DFT results

Q: What does DFT (r2SCAN) give for Mg3Ni2PdGa3 (P-6) (+1% uniaxial strain along [11-20])?
A: The lattice constant a is 7.182 Å, the unit-cell parameter c is 3.000 Å, the calculated density is 6.230 g cm⁻³, the mean nearest-neighbour distance is 2.584 Å, the shortest Ga–X distance (X in the first shell) is 2.507 Å and the longest Ga bond length in the first coordination shell is 3.000 Å.

Q: What does WC give for In3Fe2 (P-3m1) (+2% (0001) biaxial strain, out-of-plane dimension fixed)?
A: The magnetic moment is 0.9 Bohr magnetons per atom.

Q: What does WC give for HfCa6S8 (Fm-3m) (uniaxial ε_[111] = +3%, ε⊥ = 0)?
A: The average electron effective mass is 0.55 m₀.

Q: What does vdW-DF3-opt1 give for CdI2-type TiTe2?
A: The mean atomic volume is 26 Å3/atom.
In experiments on TiTe2 (P-3m1), the volume is 26.76 Å³/atom (diffraction).

Q: What does DFT (r2SCAN) give for Pd5Rh (Cmmm)?
A: The computed E_gap is 0.0 eV.

Task: estimate the DD-r²SCANH result for WYN3 (C2/c) (under 7.5 GPa pressure).
Answer: computed E_gap 3.6 eV

Q: What does hybrid DFT (HSE06) give for InTlO2 (Ima2)?
A: The computed E_gap is 2.7 eV.

Task: estimate the DFT (r2SCAN) result for Ga3Al3N4P2 (P3m1).
Answer: mean density of states in a window of roughly ±0.4 eV centred on EF 0.040 states/eV per atom

Task: estimate the HISS+SOC result for GaIn2La3 (P-3m1).
Answer: mean density of states in a window of roughly ±0.2 eV centred on EF 0.325 states/eV per atom

Q: What does evGW@r²SCAN give for Ba4BiI5 (Immm) (+3.38% shear strain between [010] and [001])?
A: The computed lowest direct band-gap energy E_dir is 2.786 eV.

Q: What does DFT (r2SCAN) give for MoAlO2 (R-3m) (at 16 GPa)?
A: The volumetric change is -6.329 %.

Q: What does DFT (LDA) give for Ti3Sn (Cmcm) (-4.5% biaxial strain in the (001) plane, other dimensions held)?
A: The computed E_gap is 0.0 eV.